Ca<sub>2</sub>Bi (I4/mmm, No. 139) by r²SCAN+rVV10 => volume 32.6 Å³ per atom [measured: volume 30.71 Å³/atom (diffraction)]
Mg<sub>6</sub>IrPd<sub>2</sub> (P-3m1, No. 164) by DFT-r2SCAN => states at the Fermi level per eV per atom of its element (Ir 5d) 0.45, states at the Fermi level per eV per atom of its element (Pd 4d) 0.15
RaTa<sub>6</sub>O<sub>16</sub> (Amm2, No. 38) by DFT-r2SCAN => electrons per atom (filled shells, Ta 5d) 2.3, band centre from the valence band top (filled shells, Ta 5d) -4.19 eV, electrons per atom (filled shells, O 2p) 4.9, band centre from the valence band top (filled shells, O 2p) -2.86 eV
LaMgPd<sub>4</sub>Sn<sub>2</sub> (R-3m, No. 166) by DFT-r2SCAN => bulk modulus 102 GPa
RuRb2Cl5F (I4mm) by r²SCAN+rVV10 => mean spins with what they induce (Ru) 2 μB
Ca<sub>3</sub>UPu<sub>2</sub>N<sub>6</sub> (C2/m, No. 12) by DFT-r2SCAN => volume 15.2 Å³ per atom
KLiAg<sub>2</sub>Cl<sub>6</sub> (P1, No. 1) by r²SCAN+rVV10 => nearest neighbours (Ag–Cl) 2.41 Å, nearest neighbours (Li–Cl) 2.47 Å, nearest neighbours (K–Cl) 3.01 Å
NiPt<sub>5</sub>Ga<sub>2</sub> (Pbam, No. 55) by DFT-r2SCAN => quadrupole coupling size (Ga) 9.45 MHz, highest NQR line (Ga) 4.91 MHz
AuAsF6 (C2/c) by DFT-r2SCAN => field gradient Vzz (As) 11.4 ×10²¹ V/m², field gradient's asymmetry (As) 0.10, quadrupole coupling size (As) 85.9 MHz, highest NQR line (As) 43.0 MHz
LiCr<sub>3</sub>O<sub>8</sub> (C2/m, No. 12) by r²SCAN+U => mean Bader charge (Li) 0.92 e, mean Bader charge (Cr) 2.13 e, mean Bader charge (O) -0.92 e
GdNi<sub>3</sub>Al<sub>9</sub> (R32, No. 155) by DFT-r2SCAN => electrons per atom (filled shells, Gd 5d) 2.6, band centre from the Fermi level (filled shells, Gd 5d) -2.38 eV, electrons per atom (filled shells, Gd 4f) 7.0, band centre from the Fermi level (filled shells, Gd 4f) -4.86 eV, electrons per atom (filled shells, Ni 3d) 8.9, band centre from the Fermi level (filled shells, Ni 3d) -2.53 eV
La3Pd6Al2 (Im-3m) by DFT-r2SCAN => site moments (La) 0.09 μB, site moments (Pd) 0.04 μB, site moments (Al) 0.05 μB